formula & space group & system & theory & remark & result & expt. \\
\hline
alpha-AgAlO₂ & - & - & HSE06 & - & calculated band gap 2.81 eV & band gap = 3.2 eV (3-layer polytype, powder, diffuse reflectance) \\
Fr₂AsOF₅ & I4mm & neutral francium monovacancy (VFr), simulation box of 36 atoms & r2SCAN & - & mean outward NN displacement Δr around the defect 0.140 Å; maximum change in position of a host atom 0.297 Å & - \\
Ga8P3As4Sb & Pm & Sn substituting for As (site 2 of 4), 1 in 8 & HSE06 & doubtful: it includes the strain energy of another functional's geometry & substitution energy 2.04 eV & - \\
Zr4CrZn3 & P4/mmm & (110) surface, 11.6 Å film & HISS & - & calculated band gap 0.00 eV & - \\
SrMo₂Si₂C & P4/mmm & oxygen substitutional on carbon (OC), site fraction 1/4 & r2SCAN & - & a-axis lattice constant 4.213 Å; cell parameter along the c axis 5.573 Å; mean dopant-site bond length (CN = 4) 2.169 Å; volumetric strain based on volume per atom -0.381 % & - \\
Hf₃Zn₃N & Fd-3m & tantalum substitutional on hafnium (TaHf), site fraction 1/12 & PET-OMAD-S (machine-learned potential) & - & substitution energy 0.60 eV & - \\
SrAg2GeS3Se & P1 & P substituting for S (site 3 of 3), 1 in 12 & HSE06 & - & calculated largest energy gap near the Fermi level 1.128 eV; calculated HOMO-LUMO gap 0.000 eV & - \\
HfS₃ & P2₁/m & gallium substitutional on sulfur (GaS) (site 2 of 3), site fraction 1/24 & r²SCAN+SOC & doubtful: it includes the strain energy of another functional's geometry & substitution energy 1.32 eV & - \\